DFT results

formula, symmetry, case, method, remark, theoretical bandgap [eV], lab value
CuAu-ordered copper aluminium diselenide, -, uniaxial [110] strain of -0.8%, OFR2, -, 1.23, "unstrained CuAlSe2 (chalcopyrite, I-42d): band gap = 2.71 eV"
monoclinic CaMg3Se4, "Cm, no. 8", -, HSE06, -, 3.50, -
Ag2InGa, P4/mmm, -, LDA, -, 0.00, -
orthorhombic Sr2TaNO3, "Cmcm, no. 63", "under biaxial strain of -3.6% in the (010) plane, other dimensions fixed", HSE03, -, 1.69, -
Y4NS3, I4/mmm, -, HSE06, -, 0.00, -
HgGeSe, Pmn21, -, HSE06, -, 0.00, -
rhombohedral InTi2C, "R3m, no. 160", -, HSE12, -, 0.00, "InTi2C (P63/mmc): band gap = 0 eV (a metal, no gap)"
ZnScSe2, P4/mmm, on the lattice of MgScSe2, HSE06, -, 0.00, -
trigonal Cd2Zn2S3Se, "P3m1, no. 156", -, HSE12, -, 2.17, -
tetragonal MgZn2O3, "I-4m2, no. 119", "under biaxial strain of +2% in the (001) plane, other dimensions fixed", r2SCAN, -, 1.88, "MgZn2O3 (alloy, P63mc): band gap = 3.99 eV (film, optical transmission)"
Ti5Ta, P-1, -, HSE06, -, 0.00, -
orthorhombic Cu2MgGeS2Te2, "Fmm2, no. 42", keeping the Cu2CdGeS2Te2 lattice, GW (G₀W₀@HSE06), -, 1.12, -
orthorhombic CdPtSn2O6, "Cmmm, no. 65", -, HSE06, doubtful, 0.23, -
trigonal PtPdNi2Si2, "P3m1, no. 156", -, N12, doubtful: it relaxed to a cell whose proportions differ from the given one's by over 8%, 0.00, -
InGaN2, P2/m, -, r2SCAN+D3(BJ)-ATM, -, 0.58, "In0.5Ga0.5N (alloy, wurtzite, P63mc): band gap = 1.75 eV (film, 295 K, optical absorption)"
tetragonal HfZrGe2O8, "I-4m2, no. 119", -, PBEsol, -, 4.23, -
rhombohedral Mg3AlGaSe6, "R3m, no. 160", "[1-100] axis strained by +3%, remaining dimensions unchanged", HSE06+D3(BJ), -, 0.47, -
tetragonal TaPt2Ni, "I-4m2, no. 119", -, HSE06, -, 0.00, -
trigonal In4Ga2P3As3, "P3m1, no. 156", -, r2SCAN50, -, 3.02, -
Mg3HgZn2S2Se4, P1, -, HSE06, -, 2.41, -
trigonal CaLa2Te3, "P-3m1, no. 164", -, HSE06, -, 0.00, -
tetragonal gallium orthotantalate, "I41md, no. 109", -, HSE06, -, 4.01, "GaTaO4 (P2/c): band gap = 4.61 eV (powder, diffuse reflectance)"
tetragonal Sc3Pd2Cu, "P4/mmm, no. 123", -, SG4, -, 0.00, -
tetragonal V2ZnCu, "P4mm, no. 99", -, PBEsol, -, 0.00, -
monoclinic Ag2HgSnSTe3, "Cm, no. 8", at a pressure of 4 GPa, r2SCAN, -, 0.51, -
tetragonal Al3BN2P2, "P-4m2, no. 115", +0.8% isotropic strain within the (001) plane, GW (G₀W₀@PBE), -, 1.33, -
tetragonal LiZn2GaS4, "I-42m, no. 121", at a pressure of 15 GPa, SOGGA, -, 2.92, -
rhombohedral K3AuSe2, "R-3c, no. 167", -, PBEsol+D3(BJ), -, 2.26, -
tetragonal BaSrCa2As2O, "I4mm, no. 107", keeping the BaSrCa2Sb2O lattice, HSE06, -, 1.67, -
rhombohedral YCuSeTe, "R-3m, no. 166", keeping the LaCuSeTe lattice, HSE06, -, 1.53, -
rhombohedral NiAuIn2, "R3m, no. 160", keeping the NiAuAg2 lattice, HISS, -, 0.00, -
blue gold (AuIn2), -, -, HISS, -, 0.00, "band gap = 0 eV (a metal, no gap)"